optB88-vdW run on triclinic LiCuZnSnS2Se2 (P1, #1) finished: V/N = 22.8 Å³ per atom
SCAN+rVV10 run on Ta2AlC MAX phase (P63/mmc, #194), +1.2% (10-10) biaxial strain finished: V/N = 14.2 Å³ per atom
rVV10 run on triclinic CdTlF6 (P-1, #2) (remark: doubtful: it relaxed to a cell whose proportions differ from the given one's by over 8%) finished: V/N = 15.4 Å³ per atom
PET-OMAD-S (machine-learned potential) run on antiperovskite La3InO finished: V/N = 25.7 Å³ per atom
optB88-vdW run on cubic NbRuAs (F-43m, #216) finished: V/N = 17.9 Å³ per atom
PET-OMat-S (machine-learned potential) run on tetragonal Pd4PtAg4 (I4/mmm, #139), -1% [001] uniaxial strain finished: V/N = 16.3 Å³ per atom
r2SCAN run on TaIrGe (F-43m), -2% biaxial strain in the (110) plane finished: V/N = 17.4 Å³ per atom
r2SCAN+D3(BJ)-ATM+SOC run on Heusler ScCu2In (Fm-3m, #225), -1% (001) biaxial strain finished: V/N = 15.8 Å³ per atom [observed: unstrained ScCu2In (Fm-3m): volume 16.09 Å³/atom (diffraction)]